- In<sub>2</sub>PdAg<sub>5</sub>Au<sub>2</sub> (space group Pm): SevenNet-l3i5 (machine-learned potential) formation enthalpy 0.0 eV per atom
- Sn<sub>2</sub>TiS<sub>3</sub>Se<sub>3</sub> (space group P3m1): r²SCAN+D3(BJ) formation enthalpy -0.8 eV per atom
- Fe2Pt3Ni (space group P2/m): EAM (force field) softest optical mode frequency at q = 0 (negative if unstable) 51.11 1/cm
- hafnium disulphide (HfS<sub>2</sub>), neutral Hf vacancy defect in a sheet, 36-atom cell, Hf-rich: RPBE (remark: doubtful: it includes the strain energy of another functional's geometry) ΔE<sub>f</sub> 9.1 eV
- NiRu<sub>2</sub>IrGe<sub>2</sub> (space group P-4m2), (001)-oriented surface, 18.7 Å film: PBEsol density of states within about 0.2 eV of the Fermi energy 1.440 states/eV per atom
- AlRu<sub>2</sub>Ta (space group P4/mmm), (110)-oriented surface, 8.7 Å film: r2SCAN (remark: doubtful: it includes the strain energy of another functional's geometry) γ<sub>surf</sub> 2.6 J/m²
- M-type yttrium tantalate, neutral O vacancy defect (3-fold site), 24-atom cell: HSE06@PBE calculated largest energy gap near the Fermi level 3.448 eV, calculated energy gap between occupied and unoccupied states 2.322 eV; vs observed: undoped YTaO4 (C2/c): optical gap 5.0 eV (single crystal, absorption edge from Tauc plots of polarized transmittance)
- Sn<sub>4</sub>GeSeTe<sub>4</sub> (space group R3m): r2SCAN calculated band gap 0.4 eV
- rhombohedral antimony triselenide, neutral Sb vacancy defect, 35-atom cell: PBE+D3(BJ) mean radial shift ⟨Δr⟩ of the defect's first neighbours (negative if inward) -0.003 angstrom, maximum change in position of a host atom 0.123 angstrom
- CuZnPd<sub>2</sub>Ir<sub>4</sub>B<sub>4</sub> (space group P1): PBE density of states within about 0.4 eV of the Fermi energy 0.327 states/eV per atom, mixing energy relative to Ir<sub>2</sub>PdCuB<sub>2</sub> and Ir<sub>2</sub>PdZnB<sub>2</sub> in the Cc structure -2.648 meV per atom
- Hf2SSe2Te (space group P3m1), neutral Hf interstitial, under +1.2% of biaxial strain in the (0001) plane (on the ordered crystal's own axes), 24-atom cell, from the pure elements: LDA (remark: doubtful: it includes the strain energy of another functional's geometry) ΔE<sub>f</sub> -1.6 eV
- PdPtK<sub>4</sub> (space group R-3m), (11-20)-oriented surface, 5.4 Å film: HSE06@PBE calculated minimum vertical band gap 1.494 eV
- Pb<sub>2</sub>CdMg<sub>3</sub>O<sub>8</sub> (space group R-3m): LDA cell volume per atom 12 Å^3/atom
- CsRb3H4 (space group Pm-3m), neutral H vacancy (next to 2 Cs and 4 Rb), 32-atom cell: PBEsol total magnetic moment per cell 1 μB, max. atomic spin moment m<sub>s</sub> 0.018 μB
- ReW<sub>4</sub> (space group R-3m), (0001)-oriented surface, 9.1 Å film: PBEsol density of states within about 0.2 eV of the Fermi energy 0.608 states/eV per atom
- Ta<sub>2</sub>NbV<sub>2</sub>C<sub>5</sub> (space group Immm): PET-OMat-S (machine-learned potential) cell volume per atom 11 Å^3/atom
- GaSn (space group I-4m2), Bi substituting for Sn, 1 in 16: PET-OMAD-S (machine-learned potential) ΔE<sub>sub</sub> 0.1 eV
- AgScGe, film with its surfaces parallel to the (10-10) planes, about 8 Å thick (on the ordered crystal's own axes), with Zn for the outermost Ag: PBEsol density of states within about 0.2 eV of the Fermi energy 0.772 states/eV per atom
- FeMoSi2 (space group P21), (001) surface, 4.7 Å film: PBEsol WF 4.0 eV
- GaAl<sub>5</sub>N<sub>6</sub> (space group C2/m): PBE0 calculated band gap 5.8 eV
- Al<sub>2</sub>GaInPAs<sub>3</sub> (space group Amm2): GFN1-xTB (tight binding) cell volume per atom 23 Å^3/atom
- CdPb<sub>2</sub>S<sub>2</sub>Se (space group P3m1), neutral Se on the Pb site (next to 6 S), 24-atom cell: PBEsol mean radial shift ⟨Δr⟩ of the defect's first neighbours (negative if inward) -0.092 angstrom, maximum change in position of a host atom 0.489 angstrom
- InMn<sub>2</sub>B<sub>2</sub> (space group Cmmm), (100)-oriented surface, 8.6 Å film: rev-vdW-DF2 (remark: doubtful) calculated band gap 0.0 eV
- tetragonal IrCoCuAl3 (space group P4mm), neutral Cu-site vacancy, 24-atom cell, from the pure elements: LAK (remark: doubtful: it includes the strain energy of another functional's geometry) ΔE<sub>f</sub> 0.6 eV